Simulation summary

Calculations on a C dopant on a N site (site 2 of 3) in GaAl5N6 (space group P31m) (C doping level: 16.7%) with PBE yield a unit-cell edge length a of 5.515 Å, a c lattice constant of 5.083 Å, an average distance from the dopant site to its 4 nearest neighbors of 1.982 Å and a volume change per atom of 3.126 %.
Calculations on a Te dopant on an As site (next to 4 In) in ordered In0.6Ga0.4As (space group I-4m2) (Te doping level: 10%) with PBE yield a unit-cell edge length a of 4.305 Å, a c lattice constant of 30.60 Å, an average distance from the dopant site to its 4 nearest neighbors of 2.907 Å and a volume change per atom of 4.162 %.
With PBE+D3(BJ), we obtain for In2GaSe4 (space group P3m1) a unit-cell edge length a of 4.078 Å, a c lattice constant of 13.26 Å, a ρ of 5.351 g/cc, an average nearest-neighbor distance of 2.585 Å and an avg. interlayer spacing of 13.26 Å.
With PBE+D3(BJ), we obtain for P substituting for Se (3-fold site) in rhombohedral Bi2Se3 (space group R-3m) (4.76% P) a unit-cell edge length a of 4.126 Å, a c lattice constant of 28.36 Å, an average distance from the dopant site to its 3 nearest neighbors of 2.728 Å and a volume change per atom of -1.083 %.
Calculations on Ca2NI (space group R-3m) with PBEsol yield a unit-cell edge length a of 3.761 Å, a c lattice constant of 21.64 Å, a ρ of 4.154 g/cc, an average nearest-neighbor distance of 2.670 Å and a min. internuclear distance of 2.477 Å. In experiments on it, a = 3.809, c = 21.795 Å.
Calculations on FeNiB2 (space group Pmc21) with PBEsol yield a unit-cell edge length a of 3.039 Å, a cell length b of 3.902 Å, a c lattice constant of 5.179 Å, a ρ of 7.363 g/cc, an average nearest-neighbor distance of 1.950 Å and a min. internuclear distance of 1.835 Å.
Calculations on Ge substituting for Ga (site 1 of 2) in Ga3AlAs4 (space group P-4m2) (under +1% of biaxial strain in the (001) plane, 1 in 12) with PBEsol yield a unit-cell edge length a of 4.066 Å, an average distance from the dopant site to its 4 nearest neighbors of 2.509 Å and a volume change per atom of 0.395 %.
With PBEsol, we obtain for a P dopant on an O site (site 4 of 4) in ordered Sn0.75Ge0.25O2 (space group Pmmm) (1 in every 16 substituted) a unit-cell edge length a of 3.245 Å, a cell length b of 6.680 Å, a c lattice constant of 6.748 Å, an average distance from the dopant site to its 3 nearest neighbors of 2.395 Å and a volume change per atom of 5.544 %.
With PBE, we obtain for In3GaO6 (space group R3) a unit-cell edge length a of 5.441 Å and a c lattice constant of 14.41 Å.
With PBEsol, we obtain for InGa5N6 (space group R3) a unit-cell edge length a of 5.614 Å and a c lattice constant of 15.80 Å.
Calculations on Si substituting for As in rock-salt AlAs (space group Fm-3m) (1 in 27) with r2SCAN yield a unit-cell edge length a of 5.258 Å, an average distance from the dopant site to its 6 nearest neighbors of 2.631 Å and a volume change per atom of 0.027 %.
With PBE, we obtain for Hf substituting for V in VF3 (space group R-3c) (12.5% Hf) a unit-cell edge length a of 5.372 Å, a c lattice constant of 13.69 Å, an average distance from the dopant site to its 6 nearest neighbors of 2.010 Å and a volume change per atom of 5.143 %.